Computed values

Q: What does DFT-r2SCAN give for AuCu3-type YSn3 (space group Pm-3m, #221)?
A: The ΔH_f is -0.40 eV/atom.
Measurements on it find a formation enthalpy of -209.2 kJ/mol (calorimetry).

Q: What does DFT-PBEsol give for NiGe2 (nickel digermanide) (space group Cmce, #64)?
A: The ΔH_f is -0.23 eV/atom.

Q: What does DFT-r2SCAN give for La2Mg3Zn (space group P63/mmc)?
A: The ΔH_f is -0.17 eV/atom.

Task: estimate the DFT-PBEsol result for MgIr2Al (space group Fm-3m, #225).
Answer: ΔH_f -0.64 eV/atom

Q: What does DFT-r2SCAN give for LaLuCd2 (space group Fm-3m, #225)?
A: The ΔH_f is -0.33 eV/atom.

Task: estimate the r2SCAN+rVV10 result for Cd5Te4Cl2 (space group P42/nmc, #137).
Answer: ΔH_f -0.74 eV/atom

Q: What does r2SCAN+rVV10 give for ordered MnI1.5Br0.5 (space group P3m1, #156)?
A: The ΔH_f is -0.90 eV/atom.

Q: What does DFT-r2SCAN give for Pt2ZrSn (space group P63/mmc, #194)?
A: The ΔH_f is -0.93 eV/atom.

Task: estimate the r2SCAN+rVV10 result for GeBrCl4 (space group P-3, #147).
Answer: ΔH_f -0.90 eV/atom

Task: estimate the r2SCAN+D4 result for PCl3 (space group R-3).
Answer: ΔH_f -0.84 eV/atom

Q: What does r2SCAN+rVV10 give for LiTh2N3 (space group Immm, #71)?
A: The ΔH_f is -1.56 eV/atom.

Q: What does r2SCAN+rVV10 give for Rb2Tl3InCr6O24 (space group C2/m, #12)?
A: The ΔH_f is -1.73 eV/atom.

Task: estimate the r2SCAN+rVV10 result for ordered In0.2Ga0.4Al0.4Sb (space group R3m, #160).
Answer: ΔH_f -0.20 eV/atom

Q: What does DFT-r2SCAN give for MgSc2O4 (space group Imma, #74)?
A: The ΔH_f is -3.53 eV/atom.

Task: estimate the DFT-r2SCAN result for SrIn2O4 (strontium indate) (space group Fd-3m, #227).
Answer: ΔH_f -2.18 eV/atom

Q: What does DFT-r2SCAN give for YReC2 (space group P63/mmc, #194)?
A: The ΔH_f is -0.19 eV/atom.

Task: estimate the DFT-r2SCAN result for Li8AlN (space group P3m1, #156).
Answer: ΔH_f -0.31 eV/atom

Q: What does rev-vdW-DF2 give for La2GeI2 (space group R-3m)?
A: The ΔH_f is -1.30 eV/atom.

Q: What does DFT-PBE give for BaPtSe6 (space group R-3, #148)?
A: The ΔH_f is -0.63 eV/atom.

Task: estimate the DFT-r2SCAN result for YThPt2Ge4 (space group Immm).
Answer: ΔH_f -0.95 eV/atom

Task: estimate the DFT-r2SCAN result for YCuC (space group P63/mmc, #194).
Answer: ΔH_f -0.06 eV/atom

Q: What does DFT-PBEsol give for Ti4GaN2H (space group P3m1)?
A: The ΔH_f is -1.30 eV/atom.

Task: estimate the DFT-r2SCAN result for Th3OsRhSb3 (space group P3m1, #156).
Answer: ΔH_f -0.91 eV/atom

Task: estimate the DFT-HSE06 result for Ra2BiSbO6 (space group Fm-3m, #225).
Answer: ΔH_f -1.97 eV/atom